r2SCAN+rVV10 with HSE06 band edges run on HfRu(110) (Pm-3m)/GaSe(0001) (P-6m2) contact (remark: this method failed a lab check: a barrier's change between two metals on one substrate) finished: n-type Schottky barrier height = 0.484 eV, p-type Schottky barrier height = 1.30 eV
r2SCAN+rVV10 run on chalcopyrite BeGeAs2(116) slab finished: specific surface energy = 1.1 J/m2
r2SCAN+rVV10 run on Cu(001) on a ZnO(11−20) substrate (remark: this method failed a lab check: a work of adhesion's change between two substrates) finished: ideal work of separation (W_sep) = 1.51 J/m2, effective work of adhesion min(W_sep, 2γ_metal) = 1.51 J/m2, equilibrium contact angle = 105 °
r2SCAN+rVV10 run on Ta4N5(100) (I4/m) on a W(110) (Im-3m) substrate, coincidence cell 4 finished: separation work = 3.52 J/m2, closest atomic contact across the interface = 2.02 Å, work function difference (Ta4N5 minus W) = -1.58 eV
G0W0@r2SCAN run on CaBi2Ta2O9 [Cmc21], start: r²SCAN finished: lowest direct r2SCAN+G0W0 bandgap = 4.74 eV, minimum direct gap minus fundamental gap from G0W0 on top of r2SCAN = 0.03 eV
r2SCAN+rVV10 run on F-43m BP(110) on R-3c LaAlO3(10-14) finished: separation work = 1.84 J/m2, closest atomic contact across the interface = 1.49 Å, potential step due to the interface dipole = 1.74 eV
r2SCAN+rVV10 run on AlAs(110) (F-43m) on a Cs2PtCl6(110) (Fm-3m) substrate finished: separation work = 0.301 J/m2, closest atomic contact across the interface = 2.27 Å, potential step due to the interface dipole = -0.726 eV
r2SCAN+rVV10 run on SrMg(100) (Pm-3m) on an YCuO2(11-20) (P63/mmc) substrate (remark: this method failed a lab check: work of separation) finished: separation work = 1.42 J/m2
DFT-r2SCAN run on CdHf on a-HfO2 (remark: a learned potential made the glass) finished: vacuum work function of the separated metal slab = 3.66 eV, unrelaxed W_sep = 1.93 J/m2
r2SCAN+rVV10 run on InSbS3(001) (Pnma) on a Sr3Ti2O7(001) (I4/mmm) substrate finished: separation work = 0.457 J/m2, closest atomic contact across the interface = 2.02 Å, potential step due to the interface dipole = 2.80 eV
r2SCAN+rVV10 run on Au(111) on an Y2Si2O7(110) substrate (remark: this method failed a lab check: a work of adhesion's change between two substrates) finished: ideal work of separation (W_sep) = 0.690 J/m2, effective work of adhesion min(W_sep, 2γ_metal) = 0.694 J/m2, equilibrium contact angle = 116 °
r2SCAN+rVV10 run on NbGa3(001) (I4/mmm) on a Ca3WO6(010) (P21/c) substrate finished: closest atomic contact across the interface = 1.98 Å, potential step due to the interface dipole = 1.22 eV
r2SCAN+rVV10 run on F-43m LuNiSb(110) on P-4m2 Ga2AsP(112) [zincblende (110)] finished: separation work = 1.46 J/m2, closest atomic contact across the interface = 2.30 Å, potential step due to the interface dipole = -0.787 eV
r2SCAN+rVV10 with HSE06 band edges run on AcOBr(001) (P4/nmm) deposited on InAs(100) (F-43m) finished: band offset VBM(AcOBr) − VBM(InAs) = -2.69 eV, band offset CBM(AcOBr) − CBM(InAs) = 2.20 eV
r2SCAN+rVV10 run on InSb(110) (F-43m) on a Sr4P2O(001) (I4/mmm) substrate finished: separation work = 0.506 J/m2, closest atomic contact across the interface = 2.79 Å, potential step due to the interface dipole = 1.63 eV
DFT-r2SCAN run on Heusler Ni2HfAl finished: formation energy from the elements = -0.6 eV/atom [experiment: formation enthalpy -232.8 kJ/mol (high-temperature direct synthesis calorimetry)]